| crystal | symmetry | system | method | remark | result | experiment |
|---|---|---|---|---|---|---|
| body-centered cubic Mo | - | - | PBEsol+DMFT | - | maximum long-time d-shell magnetic moment in the paramagnetic phase 0.071 Bohr magnetons; largest unscreened (instantaneous) d-shell local moment 1.748 Bohr magnetons; ratio of the quasiparticle effective mass to the band mass 1.102 | - |
| CuGeNO | Pmmn | - | r2SCAN | - | minimum optical phonon frequency ω_min at the Γ point (imaginary modes negative) 56.79 cm⁻¹ | - |
| CoIr3Sb4Te4 | R3 | - | HSE06 | without LO-TO splitting | highest Γ-point phonon frequency 248 cm⁻¹ | - |
| MnHfBr6 | R-3 | in the MnPtBr6 lattice | PBEsol | - | highest Γ-point phonon frequency of the simulation cell 231.5 cm⁻¹; highest spin moment of any atom 4.331 Bohr magnetons | - |
| Pd2CuAgSn8 | I4/mmm | - | rev-vdW-DF2 | - | DOS near E_F (about ±0.4 eV) 0.460 states/eV per atom; highest Γ-point phonon frequency of the simulation cell 141.8 cm⁻¹ | - |
| tetragonal BaTiO3 | P4mm | - | r2SCAN | - | volume per atom 13 Å3/atom | volume = 12.85 Å³/atom (diffraction) |
| SnPb4Ge5 | R3m | - | HSE06 | - | ΔE_f 0.2 eV per atom | - |
| In2GaAl2As5 | I-4m2 | - | SevenNet-l3i5 (machine-learned potential) | without LO-TO splitting | highest Γ-point phonon frequency 345 cm⁻¹ | - |
| Au2InSn | R3m | - | PET-OMAD-S (machine-learned potential) | - | ΔE_f -0.1 eV per atom | - |
| La2CaAl | P4mm | - | vdW-DF-C09 | - | volume per atom 31 Å3/atom | - |
| InAl4As2P3 | R3m | - | LDA | - | ΔE_f -0.5 eV per atom | - |
| MgRhZnGa | F-43m | - | HSE06 | - | calculated bandgap 0.0 eV | - |
| BaLaNi2As2 | P-3m1 | - | r2SCAN | doubtful | free-carrier plasma energy in the c direction 0.777 eV | - |
| NaCuSe | P-6m2 | - | vdW-DF | - | G_Hill 15.99 GPa; modulus of elasticity (Hill average) 41.80 GPa; C11 95.95 GPa; C12 48.27 GPa; C13 7.27 GPa; C33 46.32 GPa | - |
| Zn2Ga3AlO8 | R-3m | - | LDA | doubtful: it includes the strain energy of another functional's geometry | ΔE_f -2.3 eV per atom | - |
| Sc2Cu2S2TeSe | Cm | - | MACE-MPA-0 (machine-learned potential) | - | ΔE_f -1.1 eV per atom | - |
| TiTa2Mo3 | Cmm2 | - | HSE12s | - | volume per atom 16 Å3/atom | - |
| zinc-blende GaAs | F-43m | +3% uniaxial strain along [001] | PET-OMat-S (machine-learned potential) | - | strain energy E_s 5.103 meV atom⁻¹; axial stress under uniaxial loading (tensile positive) 2.283 GPa | - |
| W3S8O | Cmmm | pressurized to 2 GPa | GFN1-xTB (tight binding) | without LO-TO splitting | highest Γ-point phonon frequency 618 cm⁻¹ | - |
| Ag2CdSiSe3Te | Cm | -3% equibiaxial strain in (100) | r2SCAN | without LO-TO splitting | highest Γ-point phonon frequency 418 cm⁻¹ | - |
| VCr3SeS5 | P1 | - | PBEsol+DMFT | not the ground state | maximum long-time d-shell magnetic moment in the paramagnetic phase 3.088 Bohr magnetons; largest unscreened (instantaneous) d-shell local moment 3.309 Bohr magnetons | - |
| Zr4Mo4Al3Ga | Amm2 | -2.4% equibiaxial strain in (001) | PET-OMat-S (machine-learned potential) | - | strain energy E_s 20.25 meV atom⁻¹; direction-averaged in-plane stress σ_ip (positive for tension) -7.797 GPa | - |
| TaHfWMo | F-43m | - | HSE06 | - | DOS near E_F (about ±0.2 eV) 0.981 states/eV per atom; mean Fermi velocity ⟨v_F⟩ 6.346 10⁵ m/s | - |
| SnO2 | Pnma | - | PBEsol | - | minimum optical phonon frequency ω_min at the Γ point (imaginary modes negative) 31.52 cm⁻¹; one-third of the trace of the high-frequency dielectric tensor 4.224; polarization-averaged long-wavelength refractive index 2.055 | SnO2 (rutile, P42/mnm): electronic permittivity = 3.92 (low temperature), refractive index = 2 (approximate) |